| Crystal | Space group | System | Theory | Remark | Result | measured |
|---|---|---|---|---|---|---|
| HgZn3Se2Te2 | P3m1 | - | Stillinger-Weber (force field) | - | elastic constant C44 19.65 GPa; VRH Poisson's ratio 0.337; longitudinal sound speed in the polycrystalline material 3.846 km/s; v_t (polycrystal) 1.905 km/s; elastic-constant Debye temperature T_D 213.5 K | - |
| CuGaAl | F-43m | - | DFT-PBEsol | - | elastic constant C44 57.63 GPa; VRH Poisson's ratio 0.297; longitudinal sound speed in the polycrystalline material 5.385 km/s; v_t (polycrystal) 2.893 km/s; elastic-constant Debye temperature T_D 384.3 K | - |
| Nb5C2N3 | R-3m | - | PET-OMAD-S (machine-learned potential) | - | elastic constant C44 158.4 GPa | - |
| AlAgCu2 | P-3m1 | - | PET-OMat-S (machine-learned potential) | - | elastic constant C44 32.11 GPa; VRH Poisson's ratio 0.360; longitudinal sound speed in the polycrystalline material 4.502 km/s; v_t (polycrystal) 2.107 km/s; elastic-constant Debye temperature T_D 291.3 K | - |
| MgLu2Ga | Fm-3m | - | DFT-PBEsol | - | elastic constant C44 64.13 GPa; VRH Poisson's ratio 0.267 | - |
| MnCuAg2 | P4/mmm | - | MACE-MPA-0 (machine-learned potential) | not the ground state | elastic constant C44 63.91 GPa; VRH Poisson's ratio 0.360; longitudinal sound speed in the polycrystalline material 3.968 km/s; v_t (polycrystal) 1.855 km/s; elastic-constant Debye temperature T_D 247.0 K | - |
| InB6Sb7 | R3m | - | PET-OMat-S (machine-learned potential) | - | elastic constant C44 1.27 GPa; VRH Poisson's ratio 0.370 | - |
| SrSnO2 | P4mm | - | optB88-vdW | doubtful: the cell is unstable against strain in DFT | elastic constant C44 16.34 GPa; VRH Poisson's ratio 0.289; longitudinal sound speed in the polycrystalline material 3.496 km/s; v_t (polycrystal) 1.903 km/s; elastic-constant Debye temperature T_D 241.3 K | - |
| MoMnN | I-4m2 | - | MACE-MPA-0 (machine-learned potential) | - | elastic constant C44 79.64 GPa; VRH Poisson's ratio 0.246; longitudinal sound speed in the polycrystalline material 5.920 km/s; v_t (polycrystal) 3.438 km/s; elastic-constant Debye temperature T_D 506.2 K | - |
| LiPt2In3 | R3m | - | PET-OMat-S (machine-learned potential) | - | elastic constant C44 12.44 GPa; VRH Poisson's ratio 0.407; longitudinal sound speed in the polycrystalline material 3.171 km/s; v_t (polycrystal) 1.256 km/s; elastic-constant Debye temperature T_D 151.6 K | - |
| RhIrAl2 | P4/mmm | - | MACE-MPA-0 (machine-learned potential) | - | elastic constant C44 125.4 GPa; VRH Poisson's ratio 0.297; longitudinal sound speed in the polycrystalline material 5.922 km/s; v_t (polycrystal) 3.181 km/s; elastic-constant Debye temperature T_D 443.4 K | - |
| Pb3HfTi2O9 | P4mm | - | SevenNet-0 (machine-learned potential) | doubtful: it relaxed to a cell whose proportions differ from the given one's by over 8% | elastic constant C44 34.96 GPa | - |
| Mg5S4Se | R3m | - | MACE-MPA-0 (machine-learned potential) | - | elastic constant C44 15.70 GPa; VRH Poisson's ratio 0.347; longitudinal sound speed in the polycrystalline material 5.903 km/s; v_t (polycrystal) 2.857 km/s; elastic-constant Debye temperature T_D 331.2 K | - |
| Ga4TeSe2S | P3m1 | - | MACE-MPA-0+D3(BJ) (machine-learned potential) | - | elastic constant C44 13.13 GPa; VRH Poisson's ratio 0.260 | - |
| Bi2InN3 | P-3m1 | - | DFT-r2SCAN | doubtful | elastic constant C44 60.02 GPa; VRH Poisson's ratio 0.320; longitudinal sound speed in the polycrystalline material 4.707 km/s; v_t (polycrystal) 2.424 km/s; elastic-constant Debye temperature T_D 324.8 K | - |
| fcc palladium | - | - | DFT-PBEsol | - | elastic constant C44 75.77 GPa; VRH Poisson's ratio 0.381; longitudinal sound speed in the polycrystalline material 4.770 km/s; v_t (polycrystal) 2.090 km/s; elastic-constant Debye temperature T_D 288.1 K | C44 = 72 GPa (cubic, single crystal, 298 K, adiabatic), Poisson's ratio = 0.39 (fcc, 298 K, annealed), longitudinal speed of sound = 4.68 km/s (polycrystal), transverse speed of sound = 2.005 km/s (cubic, 0 K), Debye temperature = 274 K (bulk value) |
| Pd2NCl | P-4m2 | - | DFT (LDA) | - | elastic constant C44 3.41 GPa; VRH Poisson's ratio 0.434; longitudinal sound speed in the polycrystalline material 4.626 km/s; v_t (polycrystal) 1.577 km/s; elastic-constant Debye temperature T_D 218.8 K | - |
| LaSi2NbO8 | I-4m2 | - | MACE-MPA-0+D3(BJ) (machine-learned potential) | - | elastic constant C44 50.81 GPa; VRH Poisson's ratio 0.348; longitudinal sound speed in the polycrystalline material 7.291 km/s; v_t (polycrystal) 3.520 km/s; elastic-constant Debye temperature T_D 514.1 K | - |
| InGaP2 | P-4m2 | keeping the InGaAs2 lattice | MACE-MPA-0 (machine-learned potential) | - | elastic constant C44 37.09 GPa; VRH Poisson's ratio 0.206; longitudinal sound speed in the polycrystalline material 4.561 km/s; v_t (polycrystal) 2.776 km/s; elastic-constant Debye temperature T_D 305.2 K | - |
| Mg2HgS2Se | P3m1 | - | MACE-MPA-0 (machine-learned potential) | - | elastic constant C44 11.59 GPa; VRH Poisson's ratio 0.367; longitudinal sound speed in the polycrystalline material 4.037 km/s; v_t (polycrystal) 1.852 km/s; elastic-constant Debye temperature T_D 210.3 K | - |
| CsCl-type AgZn | - | - | DFT-PBEsol | - | elastic constant C44 66.56 GPa; VRH Poisson's ratio 0.399 | C44 = 54.8 GPa (ultrasonic pulse-echo data of Matsuo 1980) |
| sodium | Im-3m | - | vdW-DF | - | elastic constant C44 6.55 GPa; VRH Poisson's ratio 0.304 | C44 = 4.19 GPa (single crystal, 299 K, adiabatic), Poisson's ratio = 0.34 (bcc, 298 K, annealed) |
| HfV5N6 | P-6m2 | - | PET-OMat-S (machine-learned potential) | - | elastic constant C44 113.3 GPa; VRH Poisson's ratio 0.284; longitudinal sound speed in the polycrystalline material 8.093 km/s; v_t (polycrystal) 4.442 km/s; elastic-constant Debye temperature T_D 706.2 K | - |
| In5PAs4 | R3m | - | PET-OMAD-S (machine-learned potential) | - | elastic constant C44 22.32 GPa; VRH Poisson's ratio 0.297; empirically estimated Vickers hardness 3.911 GPa; longitudinal sound speed in the polycrystalline material 4.067 km/s; v_t (polycrystal) 2.184 km/s; elastic-constant Debye temperature T_D 240.1 K | - |
| HfTa2C3 | I4/mmm | - | MACE-MPA-0 (machine-learned potential) | - | elastic constant C44 206.8 GPa | - |
| Zr2Nb4C3N3 | P3m1 | - | MACE-MPA-0 (machine-learned potential) | - | elastic constant C44 133.7 GPa | - |
| ZnHgSe2 | P-4m2 | - | DFT-PBE | doubtful | elastic constant C44 26.77 GPa; VRH Poisson's ratio 0.332; longitudinal sound speed in the polycrystalline material 3.368 km/s; v_t (polycrystal) 1.688 km/s; elastic-constant Debye temperature T_D 187.9 K | - |
| ZnCd2S2Se | P3m1 | - | MACE-MPA-0 (machine-learned potential) | - | elastic constant C44 14.38 GPa; VRH Poisson's ratio 0.350; longitudinal sound speed in the polycrystalline material 3.976 km/s; v_t (polycrystal) 1.908 km/s; elastic-constant Debye temperature T_D 217.1 K | - |
| tantalum nitride | P-6m2 | keeping the WN lattice | PET-MAD-S 1.6 (machine-learned potential) | - | elastic constant C44 251.9 GPa | - |
| Zn2SnGeO6 | R3 | - | MACE-MPA-0 (machine-learned potential) | - | elastic constant C44 75.62 GPa | - |
| Ge4Sn | I-4m2 | - | GFN1-xTB (tight binding) | - | elastic constant C44 33.95 GPa; VRH Poisson's ratio 0.317; empirically estimated Vickers hardness 4.260 GPa; longitudinal sound speed in the polycrystalline material 4.469 km/s; v_t (polycrystal) 2.314 km/s; elastic-constant Debye temperature T_D 261.0 K | - |
| Ti3Ta5C4 | P3m1 | - | PET-OMat-S (machine-learned potential) | - | elastic constant C44 15.07 GPa; VRH Poisson's ratio 0.442; longitudinal sound speed in the polycrystalline material 4.551 km/s; v_t (polycrystal) 1.470 km/s; elastic-constant Debye temperature T_D 209.1 K | - |